Computed values

vdW-DF-cx run on tetragonal perovskite SRO (I4/mcm, No. 140) finished: DOS near EF (about ±0.4 eV) = 0.623 states/eV per atom, spin polarization P close to the Fermi level = -12.30 %, highest spin moment of any atom = 0.999 μB; vs experiment: SrRuO3 (Pnma): ordered moment = 1.4 μB (for Ru, at a low temperature, by neutron diffraction, on a powder)
MS0 run on tantalum diboride (P-3m1, No. 164), Zn on the Ta site, 1 in 18 finished: DOS near EF (about ±0.4 eV) = 0.299 states/eV per atom
DFT-r2SCAN run on MgPtAl5 (P4/mmm, No. 123) finished: DOS near EF (about ±0.4 eV) = 0.311 states/eV per atom
BLYP run on Ta4Mo3Ir (Pmmm, No. 47), neutral vacancy on the Ta sublattice (next to 2 Ir and 6 Mo), 32-atom cell finished: DOS near EF (about ±0.4 eV) = 0.690 states/eV per atom
rSCAN run on Hf2Zr4GaSb2 (Amm2) finished: DOS near EF (about ±0.4 eV) = 0.394 states/eV per atom
DFT (LDA) run on Ti3Si2 (P4/mbm, No. 127), neutral N in an interstitial position, 30-atom cell finished: DOS near EF (about ±0.4 eV) = 0.651 states/eV per atom
optPBE-vdW run on Ti3FePd12 (P-6m2, No. 187), neutral Fe on the Ti site (site 2 of 2), 48-atom cell finished: DOS near EF (about ±0.4 eV) = 0.676 states/eV per atom, spin polarization P close to the Fermi level = -23.30 %, net spin magnetization integrated over the cell = 17.52 μB, highest spin moment of any atom = 3.307 μB
SCAN+rVV10 run on WSTe (F-43m, No. 216) finished: DOS near EF (about ±0.4 eV) = 0.637 states/eV per atom